Computed values

Crystal & Symmetry & System & Functional & Mean atomic volume [Å³/atom] & observed \\
\hline
Ti2Fe4SnC & P4/mmm & - & PET-OMat-S (machine-learned potential) & 11.9 & - \\
cubic Mn3AlC & Pm-3m, #221 & at 5 GPa & SevenNet-l3i5 (machine-learned potential) & 10.8 & - \\
Sc6TiTe2 & P-62m & - & LDA & 21.6 & - \\
R-niobium pentoxide & - & +2% isotropic strain within the (001) plane & SevenNet-0 (machine-learned potential) & 15.1 & unstrained Nb2O5 (C2/m): volume = 14.64 Å³/atom (diffraction) \\
rhombohedral HfGe4SiN8 & R3m, #160 & -1.6% isotropic strain within the (10-10) plane & SevenNet-0 (machine-learned potential) & 10.4 & - \\
orthorhombic TiNbGe2Si2 & F222, #22 & - & r²SCAN & 15.1 & - \\
hexagonal Ti7V & P-6m2, #187 & -1% isotropic strain within the (0001) plane & MACE-MPA-0 (machine-learned potential) & 16.7 & - \\
CsRbZrF6 & P-3m1 & P-3m1 order with 100% unlike pairs & PET-MAD-S 1.6 (machine-learned potential) & 18.4 & - \\